{"formula": "AlVO3", "sg": "No. 148", "xc": "HSE06 hybrid DFT", "theoretical electronic band gap [eV]": 3.02}
{"formula": "Co2FeGa", "sg": "Fm-3m", "case": "compare: elements", "xc": "DFT-LDA", "V_0 (LDA) [Å^3/atom]": 10.80, "energy of formation ΔE_f (DFT-LDA) [eV/atom]": -0.191, "maximum atomic moment m_max within the LDA [μ_B]": 2.63, "experiment": "volume = 11.80 Å³/atom (diffraction), formation enthalpy = -103 kJ/mol, or -0.267 eV per atom (give or take 0.027, at 298 K, by direct synthesis calorimetry)"}
{"formula": "MgZn2Te3", "sg": "No. 9", "xc": "HSE06 hybrid DFT", "magnetization M [μ_B/atom]": 0.00}
{"formula": "o-phosphoric anhydride", "xc": "diffusion Monte Carlo on cohesion (with LDA's fixed nodes, against r²SCAN)", "change in cohesive energy on going from DFT to diffusion QMC [eV/atom]": 0.00}